Benchmark for Cs3Er2I9 (P63/mmc)

Volume
- calculated, r2SCAN+rVV10: 44.88 Å³/atom
- measured: 46.21 Å³/atom (diffraction)